Calculated properties

RPBE run on MnPt5Ge (P4/mmm), (112) surface, slab: large finished: adsorption energy of OH by RPBE = 0.48 eV, adsorption energy of OOH by RPBE = 3.81 eV, adsorption energy of OH less that of OOH by RPBE = -3.338 eV
DFT (r2SCAN) run on rhombohedral Ca1 N2 Th1 (R-3m) finished: shear modulus = 74 GPa, Young's modulus = 186 GPa
r2SCAN+rVV10 run on orthorhombic Nb4 O13 Tl4 (Pmma) finished: volume = 14.1 Å³/atom
DFT (r2SCAN) run on hexagonal Ge2 Ir3 La1 (P6/mmm) finished: formation energy = -0.73 eV/atom
a calculation of effective masses (r2SCAN on HSE06's structure, without spin-orbit coupling) run on monoclinic Na2 O4 Pt1 Zn1 (P2/c) finished: density-of-states mass of the electrons = 2.89 mₑ, density-of-states mass of the holes = 3.21 mₑ, mean hole mass = 3.36 mₑ, electrons' least distance to the next band, among the states near their edge = 0.00 eV, electron mass in the lightest direction = 0.84 mₑ, electron mass in the heaviest direction = 5.50 mₑ
r2SCAN+rVV10 run on monoclinic Ca1 O7 Si2 Zr1 (C2) finished: density = 3.67 g/cm³, energy above competing phases = 14 meV/atom, cohesive energy = 6.83 eV/atom [measured: density 3.624 g/cm³ (gittinsite, calculated from cell, X-ray)]
band alignment (HSE06, as a correction to r2SCAN+rVV10) run on monoclinic O2 Sc1 (C2/m), (11-1)-oriented surface finished: limiting barrier from InP by HSE06 = 1.56 eV
r2SCAN+rVV10 run on beta-NaGaO2, (100)-oriented surface finished: semilocal electron affinity = 2.94 eV, semilocal ionisation energy = 6.46 eV
DFT (r2SCAN) run on Ni2NbAl (Fm-3m) finished: volume = 13.2 Å³/atom
DFT (r2SCAN) run on monoclinic Ir1 O6 Sr2 Ta1 (C2/m), (20-1)-oriented surface finished: surface energy = 1.67 J/m2
r2SCAN+rVV10 run on rocksalt PbTe (Fm-3m) finished: density = 8.13 g/cm³, energy above competing phases = -228 meV/atom, cohesive energy = 3.29 eV/atom [measured: density 8.16 g/cm³ (300 K), cohesive energy 465 kJ/mol (heats of formation)]
DFT (r2SCAN) run on monoclinic Cu3 Si2 Sr1 (C2/m) finished: volume = 16.6 Å³/atom
the study of a defect (r2SCAN, against HSE06's band edges) run on tetragonal YOF, substitutional vanadium impurity at the Y site finished: defect's formation energy in mid-gap, under the growth that favours it = 1.50 eV
hybrid DFT (HSE06) run on β-NaFeO2-type LiGaS2 finished: theoretical band gap = 4.25 eV [measured: band gap 4.15 eV (orthorhombic Pna21, single crystal, optical absorption)]
r2SCAN+U run on V9O17 (P-1) finished: volume = 10.0 Å³/atom [measured: volume 9.96 Å³/atom (diffraction)]
r2SCAN+rVV10 run on hexagonal In3 Nd10 Te3 (P-62m) (remark: 4f moments left out; the magnetic order is undecided) finished: magnetic moment = 0.03 μB/atom
a hydrogen-like model (on r2SCAN+rVV10's band mass) run on 1T-ZrS2 (P-3m1), Sc on Zr's site (remark: a hydrogen-like estimate) finished: defect's acceptor level, above the valence-band top = 0.02 eV, defect's deepest level, from the nearer band edge = 0.02 eV
DFT (r2SCAN) run on Zr3AlC (Cmcm) finished: shear modulus = 94 GPa, Young's modulus = 228 GPa
the study of adsorption in HSE06 (starting from r2SCAN's structures) run on tetragonal Mg1 S4 Zn3 (I-42m), (102)-oriented surface, slab: large finished: adsorption energy of H by HSE06 = 1.92 eV
r2SCAN+U+rVV10 run on double perovskite Sr2NiUO6 finished: formation energy = -3.01 eV/atom
the study of adsorption in HSE06 (starting from r2SCAN's structures) run on tetragonal B3 Cr5 (I4/mcm), (213)-oriented surface finished: adsorption energy of O by HSE06 = -1.80 eV, adsorption energy of N by HSE06 = -2.06 eV, adsorption energy of N less that of O by HSE06 = -0.256 eV
HSE06, of the electrons alone, at long wavelengths run on monoclinic La2 Mg1 O6 Ti1 (P21/c) finished: birefringence = 0.031, refractive index = 2.112
DFT (r2SCAN) run on tetragonal Rh1 Zr3 (I-42m), no spin finished: formation energy = -0.44 eV/atom
DFT (r2SCAN) run on tetragonal Cl4 Rb2 Se1 (P4/mmm) finished: magnetic moment = 0.00 μB/atom
r2SCAN+rVV10 run on Sn6GeO8 (F-43m) finished: formation energy = -1.49 eV/atom
r2SCAN with spin-orbit coupling run on tetragonal As2 Cd1 (I4122) finished: spin splitting at the valence edge in r2SCAN = 5 meV, linear coefficient of the valence edge's spin splitting in r2SCAN = 0.35 eV Å, share of Rashba's pattern in the valence edge's spins in r2SCAN = 0.00 %, share of the valence edge's spins on one axis in r2SCAN = 95 %, overall share of the valence edge's spins on one axis in r2SCAN = 95 %
DFT (r2SCAN) run on hexagonal La1 Li1 Sb1 (P63/mmc), (10-11)-oriented surface (remark: on (10−11), next to La) finished: barrier to splitting adsorbed CH4 in r2SCAN = 0.67 eV, barrier to splitting gaseous CH4 in r2SCAN = 0.534 eV, transition-state energy for splitting CH4 in r2SCAN = 0.53 eV
DFT (r2SCAN) run on monoclinic Al1 Ba1 Ga1 O4 (C2) finished: depth of the self-trapped hole's level = 2.30 eV, hole self-trapping energy = 0.838 eV
r2SCANh run on monoclinic Ga7 Nb8 O32 Sc1 (Cm) finished: volume = 12.5 Å³/atom
hybrid DFT (HSE06) run on rhombohedral Ba4 Nb2 O12 W1 (R-3m) finished: complexity factor of the electrons in HSE06 = 1, electron mass in HSE06, in the lightest direction = 1.03 mₑ, electron mass in HSE06, in the heaviest direction = 6.41 mₑ, least vertical distance from the electrons' band to the next, near its edge, in HSE06 = 0.15 eV, assured complexity factor of the electrons in HSE06 = 1, assured density-of-states mass of the electrons in HSE06 = 1.46 mₑ
the study of a defect (r2SCAN, against HSE06's band edges, with one trapped carrier's self-interaction removed) run on pyrite-type MgO2, Cs_Mg finished: defect's formation energy in mid-gap, under the growth that favours it = 3.95 eV
r2SCAN+rVV10 run on ZrPd6Bi (P4/mmm), (112) surface finished: surface energy = 1.60 J/m2